Computed values

formula	symmetry	case	experiment	theory	remark	result
FeSi-type OsSi	P2_13, #198	-	volume 13.22 Å³/atom (diffraction)	GGA-PBE	-	volume 13.7 Å³ per atom
simple cubic As	-	-	As (R-3m): bulk modulus 41.2 GPa (single crystal, single-crystal X-ray diffraction in helium at room temperature)	DFT-LDA	-	bulk modulus 95 GPa
PtSi	P6_3mc, #186	-	-	PET-OMat-S (machine-learned potential)	doubtful: it relaxed to a cell whose proportions differ from the given one's by over 8%	energy relative to the Pnma structure 267.7 meV/atom
BiSbO4	Cmmm, #65	at 12 gigapascals	BiSbO4 (C2/c) at ambient pressure: highest zone-centre phonon 783 cm⁻¹ (powder, Raman)	SevenNet-l3i5+D3(BJ) (machine-learned potential)	without LO-TO splitting	top optical phonon 750 cm⁻¹
In4AlN5	R-3m	-	-	GGA-PBE	doubtful	hole mass (harmonic mean over directions) 0.643 m_e
paraelectric LiNbO3	-	-2% equibiaxial strain in (11-20)	-	PET-OMAD-S (machine-learned potential)	-	energy relative to the unstrained cell 8.202 meV/atom; mean in-plane stress, positive in tension -6.393 GPa
NaBa4Bi3O	I4/mcm	+1% uniaxial strain along [001]	-	DFT-LDA	-	calculated smallest direct gap 0.638 eV
Cd8SSe4Te3	P3m1	-	-	Stillinger-Weber (force field)	-	lowest optical phonon at the zone centre (negative if imaginary) 23.07 cm⁻¹
RbMnPtF5	Imma, #74	-	-	r²SCAN	-	largest spin moment on one atom 4.600 μB
Na4RuIrO6	C2, #5	-	-	GGA-PBEsol	doubtful: it includes the strain energy of another functional's geometry	energy of formation -1.32 eV per atom
ordered Ga0.5Al0.5As0.5Sb0.5	P3m1, #156	at 0.5 gigapascals	-	PBEsol+D3(BJ)	-	calculated band gap 0.39 eV
TiSe2	-	2D sheet, ε_biax = -1% in plane	-	r²SCAN	-	calculated band gap 0.00 eV
MgGeN2	R-3m	+2% biaxial strain in the (0001) plane, other dimensions held	-	vdW-DF-C09	-	lowest optical phonon at the zone centre (negative if imaginary) 211.5 cm⁻¹
CsFeSe2O8	P321, #150	-	-	PBE+U	-	volume 19.1 Å³ per atom
Zr3Sc	Pm-3m	-	-	revPBE	-	volume 23.8 Å³ per atom
PbO	Cmc2_1, #36	fixed SnO cell	unstrained PbO (litharge (α, tetragonal), P4/nmm): band gap 1.9 eV	DFT-LDA	-	calculated band gap 1.40 eV